DFT results

- BiFeF₄ in P4/nnc: r2SCAN meta-GGA computed energy gap 1.2 eV
- Mg24HgZn7O32 in P4/mmm: the study of doping limits (r²SCAN, against HSE06's band edges) n-type dopability limit below the conduction-band minimum (CBM) 2.52 eV
- Li₂Ca₆Mg₃ZrS₁₂ in C2/m: r2SCAN meta-GGA clamped-ion permittivity ε∞ computed with the r2SCAN functional 5.20
- AuRhS2 in P63/mmc: r²SCAN+rVV10 mean atomic volume 19 A^3/atom
- MgSe in P42/mnm: HSE06 hybrid DFT computed direct band gap 3.63 eV, computed band gap including spin-orbit coupling 3.56 eV; vs experiment: MgSe (zinc blende, F-43m): band gap = 4.05 eV (300 K); MgSe (zincblende, F-43m): band gap = 4.0 eV
- AgIn8GaAl6O24 in P3m1: r²SCANh mean atomic volume 11 A^3/atom
- SrMgTe₂ in I4/mcm: r²SCAN+rVV10 mean atomic volume 31 A^3/atom
- CaCuBi in P6₃/mmc: r²SCAN+rVV10 modulus of rigidity 34 GPa, Young's modulus of elasticity 83 GPa
- SrSO4 in Cmcm, (201) surface: r2SCAN meta-GGA surface energy 0.5 J/m2
- ZnAlAsTe in R3m: HSE06+D3 E_f -0.5 eV atom⁻¹
- LuSbSe₃ in C2/c, (110)-oriented surface, slab: large: the study of adsorption in HSE06 (starting from r²SCAN+rVV10's structures) HSE06 adsorption energy of CO -0.41 eV
- KInO₂ in Pna2₁: HSE06 hybrid DFT E_f -1.5 eV atom⁻¹
- KBiWMoO8 in I-4, (001) surface: r²SCAN+rVV10 surface energy 0.6 J/m2
- cubic antiperovskite Ca₃SiO, (211)-oriented surface: DFT (PBEsol) electron work function 2.3 eV
- CsNdTe₂ in P6₃/mmc: HSE06 hybrid DFT (remark: 4f levels left out) computed energy gap 1.9 eV
- TaNbIr in I4mm: r2SCAN meta-GGA E_f -0.3 eV atom⁻¹
- NbRh3Ga2 in P21/m, (001) surface: RPBE ΔE_OH* (RPBE) 0.47 eV
- Sr23CuW7ReO48 in P1: r²SCAN with spin-orbit coupling CBM k-linear spin-splitting strength (r2SCAN+SOC) 0.03 eV Å, Rashba contribution to the spin texture at the conduction band edge (r2SCAN) 0.00 %, valence-band-edge valley splitting calculated with r²SCAN 0.000 meV
- KLaO in P4/nmm: r2SCAN meta-GGA E_f -2.0 eV atom⁻¹
- Li₃Hf₉N₁₁ in P3̄m1: r2SCAN meta-GGA net magnetization 0.0 Bohr magnetons per atom
- AlReO₄ in P2/c: r2SCAN meta-GGA modulus of rigidity 153 GPa, Young's modulus of elasticity 384 GPa
- Li₂Hg₃Cd₆GeTe₄Se₈ in P4̄: r²SCAN+rVV10 D_calc 5.96 g/cm^3, E_coh 2.60 eV atom⁻¹
- Ac₄Ti₃O₁₂ in I4/mmm: r2SCAN meta-GGA bulk modulus K 131 GPa
- aluminum tantalate (AlTaO₄) in P2/c, Cuᵢ: the study of a defect (r²SCAN, against HSE06's band edges, with one trapped carrier's self-interaction removed) E_form (mid-gap Fermi level, growth conditions favoring the defect) 2.68 eV, mid-gap formation enthalpy ΔHf of the Cu interstitial (Δμ_Cu = 0 relative to the element) 2.68 eV
- thallium niobate (TlNbO₃) in P4mm: r2SCAN meta-GGA signed distance to the hull of all other phases (positive above) 38 meV/atom
- CsInO₂ in I4̄2d: HSE06 hybrid DFT computed energy gap 3.4 eV
- BeV2O6 in I41/acd: DFT (PBEsol) net magnetization 0.0 Bohr magnetons per atom
- Lu₂Se₂S in R3̄m: rev-vdW-DF2 E_f -1.8 eV atom⁻¹
- CZTSe (Cu₂ZnSnSe₄) in I4̄2m, Hᵢ: the study of a defect (r²SCAN, against HSE06's band edges) E_form (mid-gap Fermi level, growth conditions favoring the defect) 1.49 eV
- Al4CO4 in Cmc21: r²SCAN+rVV10 mean atomic volume 12 A^3/atom; vs experiment: volume = 12.46 Å³/atom (diffraction)
- Be₇O₆S in R3: r²SCAN+rVV10 net magnetization 0.0 Bohr magnetons per atom
- TlBa₆Ru₂Nb₃O₁₈ in P3̄m1: HSE06 hybrid DFT computed energy gap 1.0 eV